Calculated properties

crystal	symmetry	case	functional	remark	calculated band gap [eV]	expt.
Ta3Mo5	Fmmm, no. 69	-	r2SCAN meta-GGA	-	0.0	-
Cu2InGaTe4	I-42m	+0.5% biaxial strain in the (001) plane	DFT-LDA	-	0.0	Cu2InGaTe4 (alloy, I-42d): band gap 1.27 eV (film, optical absorption)
cristobalite-like boron phosphate	-	at 8 GPa	HSE06 hybrid DFT	-	9.9	-
Fr2Na3BrCl4	Cm	-	DD-r²SCANH	-	7.6	-
ZrGeO4	I41/a	+1.5% biaxial strain in the (001) plane	r2SCAN meta-GGA	-	4.4	-
CZTS (Cu2ZnSnS4)	I-4, no. 82	-	vdW-DF2	-	0.0	-
ordered In0.25Ga0.5Al0.25As	R3m, no. 160	-	HSE06 hybrid DFT	-	1.1	-
HfAl5	Cmmm	+2% uniaxial strain along [001]	r²SCAN-L	-	0.0	-
Al2Te5	Cmc2_1, no. 36	+2% biaxial strain in the (001) plane	r²SCAN+D3(BJ)	-	1.3	-
ZnAl2GeO6	P-3m1	-	r²SCAN0	-	1.7	-
MgBi2Te4	R-3m	+2.4% shear strain between [0001] and [1-100]	optB86b-vdW	-	0.5	-
FeTaSe3	P2_1/m, no. 11	-	HSE12	not the ground state	0.0	-
BaGa4Si3	P4/mmm, no. 123	on the lattice of BaGa4Al3	HSE06 hybrid DFT	-	0.0	-
C40 chromium disilicide	-	-0.5% biaxial strain in the (0001) plane	HSE06 hybrid DFT	-	1.4	unstrained CrSi2 (P6222): band gap 0.3 eV (approximate)
MgHg2Zn2Se5	I-4m2	-	HSE06 hybrid DFT	-	1.4	-
ordered In0.8Al0.2P0.2Sb0.8	I-4m2, no. 119	-	HISS	-	0.9	-
PdCuSn4	P4/mmm	-	OFR2	-	0.0	-
MgPbF6	R-3, no. 148	-	TASK	-	4.9	-
TiGe3O8	P-4m2, no. 115	-	GW (G₀W₀@r²SCAN)	-	7.0	-
Sr2MnSnO6	I4/m, no. 87	-2.4% biaxial strain in the (001) plane	DD-r²SCANH	-	2.7	-
sodium tetrathiotantalate (Na3TaS4)	P-43m, no. 215	-	DFT-LDA	-	3.2	-
Sc2Pd3Pt	R-3m, no. 166	-	WC	-	0.0	-
Sr3ZnMg3Si2	P-62m, no. 189	-	HISS	-	0.0	-
V3GeS8	Immm, no. 71	-	r²SCAN+SOC	-	0.0	-